Simulation summary

Mg2CdZn2Se5 in I-4m2, on the lattice of Mg2CdZn2S5 | HISS | theoretical bandgap energy: 3.6 eV
MgTi2C in P63/mmc | DFT (PBEsol) | theoretical bandgap energy: 0.0 eV
In3AlSb2As2 in C2 | GLLB-SC | theoretical bandgap energy: 0.5 eV
tetragonal Pb4CGe3 in P-4m2, under biaxial strain of -3% in the (001) plane | hybrid DFT (HSE06) | theoretical bandgap energy: 0.0 eV
BaS2 in I4/mcm, +0.5% biaxial strain in the (001) plane | DFT (r2SCAN) | theoretical bandgap energy: 1.8 eV; vs observed: BaS2 (C2/c): band gap = 2.72 eV (nanostructure, diffuse reflectance)
trigonal ordered Mg0.5Cd0.5S0.5Te0.5 in P3m1, +1% [0001] uniaxial strain | revTPSS | theoretical bandgap energy: 0.9 eV
PNO in Cc, +3% biaxial strain in the (001) plane | DFT (r2SCAN) | theoretical bandgap energy: 5.7 eV
Sc4PS4 in I4/m | TM | theoretical bandgap energy: 0.0 eV